Calculated properties

Q: What does PBE give for the B_C defect (site 1 of 2) in ε-W₂C (1 in 9)?
A: The DOS within ~0.4 eV of E_F is 0.537 states/eV per atom.

Q: What does PBE give for rocksalt HfC(110) surface (Fm-3m) (14.5 Å film)?
A: The E_vac − E_F is 3.57 eV.
As measured, HfC (Fm-3m) has a work function of 3.4 eV.

Task: estimate the PBEsol result for a thin film exposing the (101) face of Al₂Cu (about 8 Å thick, with Ru for the outermost Cu).
Answer: mean nearest-neighbour (NN) spacing 2.424 angstrom, thickness d from the bottommost to the topmost atom 6.568 angstrom and minimum distance d_min from a substitution site to any atom in the rest of the slab 2.399 angstrom

Task: estimate the r2SCAN+D3(BJ) result for a sheet of BiSbSeTe2 (R3m) (2 layers) (remark: doubtful).
Answer: electron affinity 4.50 eV

Task: estimate the PBEsol result for the Sb_Ca defect in cotunnite-type CaH₂ (Pnma) (1 in 8).
Answer: unit-cell edge length a 5.598 angstrom, cell parameter along the b axis 3.640 angstrom, length of lattice vector c 6.653 angstrom, mean dopant-site bond length (CN = 9) 2.477 angstrom and relative change in volume per atom -1.315 %

Task: estimate the AM05 result for GeSb₂STe₃ (R3m) (remark: doubtful: the gap is so narrow that the bands may be inverted).
Answer: average electron effective mass 0.15 m0

Q: What does LDA give for a two-dimensional (2D) nanosheet of HfTe₂ (P-3m1) (1 layer)?
A: The energy of cleavage is 0.30 J m⁻².

Q: What does r2SCAN+D3(BJ) give for P substituting for S (site 1 of 5) in Mo4S5Te3 (P3m1) (1 in 20)?
A: The substitution energy E_sub is 1.54 eV.

Task: estimate the SCAN result for a sheet of TaWS4.
Answer: E_vac − E_F 6.02 eV

Q: What does CHGNet 0.3.0 (machine-learned potential) give for FeNiHfTiO6 (R3)?
A: The bulk modulus K is 129 GPa.

Task: estimate the MACE-MPA-0 (machine-learned potential) result for the (100) surface of HfZrSe4 (I-4m2) (7.9 Å film).
Answer: surface energy 0.22 J m⁻²

Task: estimate the PBE result for HfSn₂GeO₈ (Imm2).
Answer: calculated largest gap near E_F 1.441 eV and calculated HOMO-LUMO energy gap ΔE_HL 1.441 eV

Task: estimate the rev-vdW-DF2 result for the (0001) surface of β-Si3N4 (P63/m) (7.3 Å film) (remark: doubtful: it includes the strain energy of another functional's geometry).
Answer: surface energy 2.98 J m⁻²
Measurements on Si3N4 (phase not stated) find a mean surface energy of 1.8 J/m² (clean powder surface).

Task: estimate the PBEsol result for a sheet of TiPtS3Te (remark: doubtful).
Answer: DOS within ~0.4 eV of E_F 0.261 states/eV per atom

Q: What does PBE give for In₄NP₂As(11-20) surface (R3m) (10.2 Å film)?
A: The valence band maximum below the vacuum level is 5.02 eV.

Task: estimate the LDA result for CsRbSnI₆ (F-43m).
Answer: heat of formation -1.27 eV per atom

Q: What does rev-vdW-DF2 give for a two-dimensional (2D) nanosheet of GeSb₂SeTe₃ (R3m) (1 layer)?
A: The energy of cleavage is 0.43 J m⁻².

Task: estimate the r2SCAN result for PbWS₄(001) surface (I4₁/a) (11.6 Å film).
Answer: valence band maximum below the vacuum level 6.31 eV

Q: What does r2SCAN+rVV10 give for Ruddlesden–Popper KLaTiO₄(100) surface (9.5 Å film)?
A: The calculated smallest valence-to-conduction band gap at the same k-point is 3.021 eV.
Experiment gives bulk KLaTiO4 (P4/nmm) a band gap of 4.09 eV (powder).

Q: What does PET-OMat-S (machine-learned potential) give for Au₄Ag (R-3m) (remark: without LO-TO splitting)?
A: The highest optical phonon frequency at Γ is 147 1/cm.

Task: estimate the r2SCAN result for TaWN₂(100) surface (Imm2) (8.7 Å film).
Answer: DOS within ~0.2 eV of E_F 0.317 states/eV per atom

Task: estimate the PBEsol result for LaAgZnAs₂(11-20) surface (P3m1) (4.3 Å film).
Answer: mean nearest-neighbour (NN) spacing 2.597 angstrom, slab thickness between the outermost nuclei 2.546 angstrom and shortest interatomic distance 2.452 angstrom

Task: estimate the PBEsol result for CrPAs (C2/m).
Answer: V/N 13.4 Å^3/atom

Q: What does PBE give for the neutral V_Pt defect in Ti₂PtNiSi₂ (Pmn2₁) (24-atom cell)?
A: The DOS within ~0.4 eV of E_F is 0.584 states/eV per atom.